DFT results

When CuPt-ordered InP0.5As0.5 (+1.5% biaxial strain in the (10-10) plane) is calculated with PET-OMAD-S (machine-learned potential), the E_strain is 3.940 meV/atom and the mean in-plane stress σ_∥ (positive = tensile) is 1.564 GPa.
When CsV2P2 (I4/mmm) is calculated with GGA-PBEsol, the average volume per atom is 22.1 Å3/atom.
When Na2H8AsPO10 (Pm) (at 9 GPa) is calculated with GGA-PBEsol, the effective mass of electrons is 0.71 m₀.
We ran GGA-PBEsol on ReO3-type aluminum fluoride (remark: doubtful) and found that its hole conductivity effective mass (directional harmonic mean) is 2.667 m₀.
When anatase TiO2 (I41/amd) (+2% uniaxial strain along [110]) is calculated with GW (G0W0 from PBEsol), the theoretical E_g^dir is 3.984 eV. Experiment gives unstrained TiO2 (anatase, I41/amd) a smallest direct gap of 3.98 eV (experiment quoted from earlier work).
When monoclinic zirconium tetrachloride (ZrCl4) (P2/c) is calculated with DFT-LDA, the average volume per atom is 24.4 Å3/atom. As measured, it has a volume of 27.82 Å³/atom (diffraction).
We ran MS2 on an atomically thin sheet of ordered InSe0.5S0.5 (-1.2% biaxial strain in its plane) and found that its E_strain is 3.080 meV/atom and its mean normal membrane stress (tension positive) is -0.989 N/m.
When Hg3P2 (Ia-3) is calculated with MACE-MPA-0 (machine-learned potential) (remark: without LO-TO splitting), the top zone-centre optical mode is 280 1/cm.
When monoclinic Zn5CdO6 (Cm) (+1.6% biaxial strain in the (100) plane) is calculated with AM05, the average volume per atom is 12.7 Å3/atom.
When zinc-blende gallium antimonide is calculated with rSCAN, the average volume per atom is 28.8 Å3/atom.
When LiAg2 (P2/m) (+0.5% uniaxial strain along [010]) is calculated with GGA-PBE, the theoretical electronic band gap is 0.00 eV.
We ran MACE-MPA-0 (machine-learned potential) on trigonal SnTi2Sr3O9 (P-3m1) and found that its E_form is -2.98 eV/atom.